{"compound": "SrNaAs", "space_group": "#216", "method": "SOGGA", "mean electron mass [m_e]": 0.17}
{"compound": "Sn3Ge4", "space_group": "#166", "system": "substitutional Al impurity at the Ge site (site 2 of 4), site fraction 1/24", "method": "PBEsol", "remark": "doubtful: it relaxed to a cell whose proportions differ from the given one's by over 8%", "substitution energy [eV]": 0.46}
{"compound": "Al8Ir2W", "space_group": "#71", "system": "(001)-oriented surface, 11.0 Å slab", "method": "HSEsol+SOC", "density of states within about 0.2 eV of the Fermi level [states/eV per atom]": 0.269}
{"compound": "Pt2PdAl", "space_group": "Fmmm", "system": "neutral Pt vacancy (12-fold site), 32-atom cell", "method": "r2SCAN", "density of states within about 0.4 eV of the Fermi level [states/eV per atom]": 0.550}
{"compound": "orthorhombic TaLaO4", "system": "(110)-oriented surface, 7.6 Å slab", "method": "r2SCAN", "calculated band gap [eV]": 4.42}
{"compound": "NiCa6Sb2", "space_group": "#189", "system": "substitutional Pb impurity at the Sb site, site fraction 1/12", "method": "HSE06", "substitution energy [eV]": 1.40}
{"compound": "Mg3YCu3", "space_group": "P63/m", "system": "(0001) surface, 10.9 Å film", "method": "HISS", "work function [eV]": 3.70}
{"compound": "InPd2Zr2Sb", "space_group": "#122", "method": "PBEsol", "calculated widest gap near the Fermi level [eV]": 0.495, "calculated gap between filled and empty levels [eV]": 0.495}
{"compound": "Y8GeAs3Te4", "space_group": "#166", "system": "substitutional Se impurity at the Te site (site 1 of 2), site fraction 1/8", "method": "SOGGA11", "remark": "doubtful: it includes the strain energy of another functional's geometry", "substitution energy [eV]": -0.27}
{"compound": "CuCo5", "space_group": "#187", "system": "(11-20)-oriented surface, 6.2 Å slab", "method": "HSE06", "remark": "doubtful: the run may have ended in a false, metastable or unconverged electronic or spin state", "net moment [μB/atom]": 1.62}
{"compound": "HfCs2Br4ClI", "space_group": "#107", "method": "PET-OMat-S+D3(BJ) (machine-learned potential)", "volume [Å³/atom]": 36.9}
{"compound": "Mn2Mg2Te3Se", "space_group": "#42", "method": "CAM-B3LYP", "remark": "not the ground state", "largest spin moment on one atom [μB]": 4.480}
{"compound": "alpha-MoB2", "space_group": "P6/mmm", "system": "(11-20) surface, 6.0 Å film", "method": "PET-OMAD-S (machine-learned potential)", "surface energy [J/m2]": 2.38}
{"compound": "CsAsH", "space_group": "#12", "system": "(010)-oriented surface, 14.1 Å slab", "method": "PBEsol", "electron affinity [eV]": 2.32}
{"compound": "Sn4Al2Sr3", "space_group": "#12", "system": "(010)-oriented surface, 4.5 Å slab", "method": "r2SCAN", "surface energy [J/m2]": 0.75}
{"compound": "Ca2V3O8", "space_group": "C2/m", "method": "PBEsol", "net moment [μB/atom]": 0.08}
{"compound": "Pb5SSe4", "space_group": "#71", "method": "r2SCAN", "energy of formation [eV/atom]": -0.68}
{"compound": "Al2Pd4TiHf", "space_group": "#187", "system": "(11-20)-oriented surface, 10.6 Å slab", "method": "HSE06", "density of states within about 0.2 eV of the Fermi level [states/eV per atom]": 0.480}
{"compound": "Nb6Mo5Pt", "space_group": "Immm", "system": "(001) surface, 20.3 Å film", "method": "LDA", "work function [eV]": 4.43}
{"compound": "Ga4InAs2Sb3", "space_group": "#119", "system": "substitutional Te impurity at the Sb site (next to 4 Ga), site fraction 1/15", "method": "PBEsol", "remark": "doubtful", "substitution energy [eV]": -0.18}
{"compound": "La5Sb3", "space_group": "#193", "system": "substitutional Ga impurity at the Sb site, site fraction 1/12", "method": "PBEsol", "density of states within about 0.4 eV of the Fermi level [states/eV per atom]": 1.076}
{"compound": "Ti5Se2S2", "space_group": "#12", "method": "PET-OMAD-S (machine-learned potential)", "shear modulus (Hill average) [GPa]": 42.71, "Young's modulus (Hill average) [GPa]": 106.5, "highest zone-centre vibration of the computed cell [cm⁻¹]": 385.3, "energy of mixing from Ti5Se4 and Ti5S4 in the I4/m structure [meV/atom]": -3.507, "Poisson's ratio (Hill average)": 0.246, "longitudinal speed of sound in a polycrystal [km/s]": 4.986}
{"compound": "CdZn5O6", "space_group": "Cm", "system": "neutral Zn vacancy (site 2 of 5), 24-atom cell, from the pure elements", "method": "PBEsol", "defect formation energy [eV]": 5.31}
{"compound": "B5PAs3Sb", "space_group": "#160", "method": "MS-PBEl", "mean electron mass [m_e]": 0.31}
{"compound": "Sn3AuLi2Sr3", "space_group": "#155", "method": "r2SCAN", "calculated band gap [eV]": 0.00}
{"compound": "L12 Pt3Ag", "space_group": "Pm-3m", "system": "Zn substituting for Pt, 1 in 24", "method": "r2SCAN", "density of states within about 0.4 eV of the Fermi level [states/eV per atom]": 0.797}
{"compound": "V2CrGaO6", "space_group": "R3", "system": "neutral V interstitial, 40-atom cell", "method": "HISS", "remark": "doubtful", "calculated widest gap near the Fermi level [eV]": 1.431}
{"compound": "Zn2RuZr3", "space_group": "#164", "system": "substitutional Au impurity at the Zn site, site fraction 1/12", "method": "HSE06", "calculated gap between filled and empty levels [eV]": 0.000}
{"compound": "Eu", "space_group": "#194", "system": "(10-11)-oriented surface, 11.6 Å slab", "method": "PBEsol+U", "density of states within about 0.2 eV of the Fermi level [states/eV per atom]": 1.490, "spin polarisation near the Fermi level [%]": 25.37, "largest spin moment on one atom [μB]": 6.892}
{"compound": "SnCd2Si2O8", "space_group": "#12", "system": "neutral interstitial O, periodic cell with 26 atoms", "method": "B3LYP", "calculated widest gap near the Fermi level [eV]": 2.983, "calculated gap between filled and empty levels [eV]": 2.983}
{"compound": "Pt3Fe", "space_group": "#123", "system": "substitutional Na impurity at the Fe site, site fraction 1/8", "method": "r2SCAN", "density of states within about 0.4 eV of the Fermi level [states/eV per atom]": 0.713, "spin polarisation near the Fermi level [%]": -0.51, "net spin moment of the cell [μB]": 5.208, "largest spin moment on one atom [μB]": 3.629}
{"compound": "anti-Ruddlesden-Popper Na4OI2", "observed": "a = 4.677, c = 16.02 Å (diffraction)", "method": "r2SCAN", "lattice constant a [Å]": 4.642, "lattice constant c [Å]": 15.94}